Simulation summary

| crystal | space group | case | lab value | method | remark | electron work function [eV] |
|---|---|---|---|---|---|---|
| NbSSe | R3m, No. 160 | atomically thin sheet, 1 layer | - | optB88-vdW | doubtful | 5.85 |
| ordered Sc0.5In0.5N (0 1 0) surface | C2/m, No. 12 | 8.0 Å film | - | WC | - | 3.98 |
| Fe3Co2Ni intermetallic | Cmmm, No. 65 | (0 1 0) surface, 5.8 Å film | - | RPBE | - | 4.30 |
| TaW2Mo intermetallic | Cmm2, No. 35 | (0 1 0) surface, 9.0 Å film | - | PBEsol | - | 4.82 |
| CdI2-type FeBr2 | - | atomically thin sheet, 1 layer | - | RPBE | - | 4.99 |
| Ir3Rh intermetallic | C2/m, No. 12 | (0 1 0) surface, 6.8 Å film | - | r²SCAN | - | 4.67 |
| W | - | (111) film, about 7 Å thick, with Au for the outermost W | - | LDA | - | 5.12 |
| ruthenium palladium silicide (RuPdSi4) | R-3m, No. 166 | (11-20) surface, 8.1 Å film | - | r²SCAN | - | 4.68 |
| TaAs | I41md | (100) surface, 5.1 Å film | - | LDA | - | 4.92 |
| aluminum indium nitride (Al5InN6) | C2/m, No. 12 | (0 1 0) surface, 4.4 Å film | - | r²SCAN | - | 4.38 |
| C | R-3m, No. 166 | atomically thin sheet, 5 layers | C (graphene monolayer, P63/mmc): work function 4.4 eV (monolayer, UPS) | LDA | doubtful | 4.52 |
| ordered W0.5Mo0.5 (0 1 0) surface | Cmmm, No. 65 | 13.4 Å film | - | PBEsol | - | 4.80 |
| monoclinic CuF2 (0 0 1) surface | - | 9.4 Å film | - | RPBE | - | 7.11 |
| titanium arsenide (TiAs) | P63/mmc, No. 194 | (11-20) surface, 3.7 Å film | - | PW91 | - | 4.76 |
| InBi intermetallic | P4/nmm, No. 129 | (0 0 1) surface, 9.7 Å film | - | PW91 | - | 4.36 |
| HfNi | - | (001) film, about 10 Å thick, with Zr for the outermost Hf | - | PBE+SOC | - | 3.38 |